Computed values

Within PET-MAD-S 1.6 (machine-learned potential), Zn2InSb2 (I4/mmm, No. 139) (biaxially strained by +2.4% in the (110) plane) is found to have a mean atomic volume of 25 Å^3/atom.
Within MACE-MPA-0 (machine-learned potential), Ag3AsS3Te (R3m) is found to have a mean atomic volume of 34 Å^3/atom.
UIrSb (F-43m, No. 216) was studied in MACE-MPA-0 (machine-learned potential), where its mean atomic volume equals 23 Å^3/atom.
semseyite (Pb9Sb8S21) was studied in PET-OMat-S (machine-learned potential), where its mean atomic volume equals 28 Å^3/atom. In the lab, Pb9Sb8S21 (C2/c) shows a volume of 25.10 Å³/atom (diffraction).
ordered PbS0.5Te0.5 (P-1, No. 2) was studied in HSE06, where its mean atomic volume equals 30 Å^3/atom.
Within MACE-MPA-0 (machine-learned potential), LaOs2Ge2 (I4/mmm, No. 139) is found to have a mean atomic volume of 19 Å^3/atom.
rutile tin(IV) oxide (P4_2/mnm, No. 136) was studied in CHGNet 0.3.0 (machine-learned potential), where its mean atomic volume equals 13 Å^3/atom. As measured, SnO2 (P42/mnm) has a volume of 11.92 Å³/atom (diffraction).
Within PBEsol, silver tetrathioarsenate (Pmn2_1, No. 31) (biaxially strained by +2% in the (100) plane) is found to have a mean atomic volume of 22 Å^3/atom. As measured, unstrained Ag3AsS4 (Pmn21) has a volume of 22.33 Å³/atom (diffraction).
Within EAM (force field), Co2NiPt2 (R3m, No. 160) is found to have a mean atomic volume of 12 Å^3/atom.
Ta2V2Si4As3P (I4mm, No. 107) was studied in r2SCAN, where its mean atomic volume equals 15 Å^3/atom.
CrRh2Te4 (C2/m, No. 12) (biaxially strained by -2% in the (100) plane) was studied in SevenNet-0 (machine-learned potential), where its mean atomic volume equals 23 Å^3/atom.
Within MACE-MPA-0 (machine-learned potential), ZrPdAuIn (F-43m, No. 216) (biaxially strained by +1% in the (111) plane) is found to have a mean atomic volume of 19 Å^3/atom.